DFT results

With PET-OMAD-S (machine-learned potential), we obtain for a two-dimensional crystal of tin(II) oxide a lowest ω_opt(Γ) (< 0 if imaginary) of 109.2 cm^-1.
With GFN1-xTB (tight binding), we obtain for the titanium sulfide Ti5S8 (space group C2/m) (+2.4% biaxial strain in the (001) plane) (remark: doubtful: it relaxed to a cell whose proportions differ from the given one's by over 8%) a DOS within ~0.4 eV of EF of 1.578 states/eV per atom, a strain energy Es of 9.147 meV atom⁻¹ and a mean biaxial stress (tension positive) of 2.937 GPa.
Calculations on CoNiCu intermetallic (space group P3m1) with DFT (PBE) yield a net magnetic moment μ of 0.74 μ_B/atom.
With PBE+D3(BJ), we obtain for CuPt-ordered InGaSb2 (+1% uniaxial strain along [0001]) a strain energy Es of 0.650 meV atom⁻¹ and a uniaxial stress (tension positive) of 0.748 GPa.
Calculations on Sb2FeNiS2 (space group Pm) (on the lattice of Nb2FeNiS2) with DFT (PBEsol) (remark: doubtful) yield a DOS within ~0.2 eV of EF of 0.297 states/eV per atom.
With DFT-LDA, we obtain for InSb3SeTe5 (space group Cm) (remark: doubtful) a DOS within ~0.2 eV of EF of 0.252 states/eV per atom.
With DFT (PBE), we obtain for AgCu4As3S4 (space group Pm) a cell length a of 5.473 Å, a b-axis length of 3.883 Å, a lattice constant c of 11.46 Å, a crystal density of 4.892 g/cm3, a mean nearest-neighbor separation of 2.286 Å and a conventional unit cell angle β of 94.80 deg.
With rev-vdW-DF2, we obtain for SiS2-type beryllium dichloride (remark: without LO-TO splitting) a highest phonon wavenumber at q = 0 (without LO–TO splitting) of 680 cm^-1.
As measured, Fe0.5Ni0.5 (alloy, Fm-3m) has a saturation moment per atom of 1.69 μB (experimental value quoted from Swartzendruber et al.). With DFT (PBEsol), we obtain for FeNi intermetallic (space group Pm-3m) a net magnetic moment μ of 1.74 μ_B/atom.
Calculations on the hafnium niobium titanium carbide Hf2NbTi2C5 (space group Imm2) (-1% biaxial strain in the (001) plane) with DFT (r2SCAN) yield a DOS within ~0.2 eV of EF of 0.191 states/eV per atom, a strain energy Es of 4.433 meV atom⁻¹ and a mean biaxial stress (tension positive) of -6.316 GPa.
With DFT (PBEsol), we obtain for LiAuRe2O8 (space group I-4) an effective mass of electrons of 0.72 m₀.
Calculations on rutile-type iridium(IV) oxide (-1.5% biaxial strain in the (001) plane) with DFT (PBEsol) yield a DOS within ~0.2 eV of EF of 0.459 states/eV per atom, a strain energy Es of 7.863 meV atom⁻¹ and a mean biaxial stress (tension positive) of -7.666 GPa.
Measurements on MgGeO3 (Pbca) find an optical gap of 5.68 eV (polycrystal, 295 K, diffuse reflectance). With GLLB-SC, we obtain for ilmenite-type magnesium metagermanate (space group R-3) a calculated bandgap of 6.31 eV.
Calculations on RuFeCSe (space group Pmn21) (on the lattice of RuFeCS) with DFT (PBEsol) yield a net magnetic moment μ of 0.15 μ_B/atom.
With PW91, we obtain for Al6P5As (space group P3m1) a calculated bandgap of 1.63 eV.
Calculations on AuAgHg2 intermetallic (space group Pmm2) (-2.25% biaxial strain in the (001) plane, other dimensions held) with vdW-DF-cx (remark: doubtful: it includes the strain energy of another functional's geometry) yield a strain energy Es of 24.88 meV atom⁻¹.
Calculations on MgZnSn2O6 (space group R3) with mBJ yield an effective mass of electrons of 0.35 m₀.
With DFT (PBEsol), we obtain for a two-dimensional crystal of calcium zinc chloride CaZnCl4 an E_vac − E_VBM of 7.91 eV.
With DFT (PBE), we obtain for the barium titanium hafnium oxide BaTi2HfO6 (space group R32) (at 6 GPa) a DOS within ~0.2 eV of EF of 0.403 states/eV per atom, a degree of spin polarisation around EF of 36.77 % and a maximum site-projected spin moment of 0.536 Bohr magnetons.
Calculations on the chromium iron boride CrFeB8 (space group P2/m) with DFT (PBE) (remark: doubtful: it includes the strain energy of another functional's geometry) yield a ΔEf of -0.24 eV per atom.
With DFT-LDA, we obtain for InGa2Al3N6 (space group P3m1) a calculated bandgap of 1.26 eV.
With DFT (PBE), we obtain for HgZnSSe (space group P3m1) (remark: without LO-TO splitting) a highest phonon wavenumber at q = 0 (without LO–TO splitting) of 274 cm^-1.
Calculations on ScTi3Al12 intermetallic (space group P4mm) with DFT (PBE) yield a ΔEf of -0.41 eV per atom.
With hybrid DFT (HSE06), we obtain for a sheet of SnSe2 a calculated bandgap of 1.41 eV.
Calculations on Pb2SSe (space group R-3m) (+1.5% biaxial strain in the (0001) plane, other dimensions held) with DFT (PBEsol) yield a mean nearest-neighbor separation of 3.012 Å, a minimum first-shell distance around S of 2.992 Å and a longest S–X distance (X = first-shell neighbor) of 2.992 Å.
With PET-OMat-S (machine-learned potential), we obtain for the hafnium zirconium nitride HfZr5N6 (space group P-6m2) a C44 of 111.6 GPa.
Calculations on FeAs (space group P63/mmc) (started as wurtzite) with PET-OMat-S (machine-learned potential) (remark: not the ground state) yield a total energy with respect to the P63/mmc structure of 333.6 meV atom⁻¹.
Calculations on Ge4N4OS (space group Cm) (-1% uniaxial strain along [010]) with DFT-LDA yield a longest O–X distance (X = first-shell neighbor) of 1.754 Å and a ⟨ε⊥⟩ of 0.207 %.
Measurements on Lu (P63/mmc) find a volume of 29.69 Å³/atom (diffraction). With DFT (PBE), we obtain for lutecium (space group Fm-3m) a volume per atom of 28.8 Å3/atom.
With DFT (PBE), we obtain for Cd2STe (space group R3m) (+3% uniaxial strain along [1-100]) a strain energy Es of 3.535 meV atom⁻¹ and a uniaxial stress (tension positive) of 1.230 GPa.
Calculations on CdSnGe2O4 (space group I4mm) with rev-vdW-DF2 yield a volume per atom of 15.7 Å3/atom.
Calculations on Mn2Ni4CdGa (space group R-3m) with MACE-MPA-0 (machine-learned potential) yield a lowest ω_opt(Γ) (< 0 if imaginary) of 86.88 cm^-1.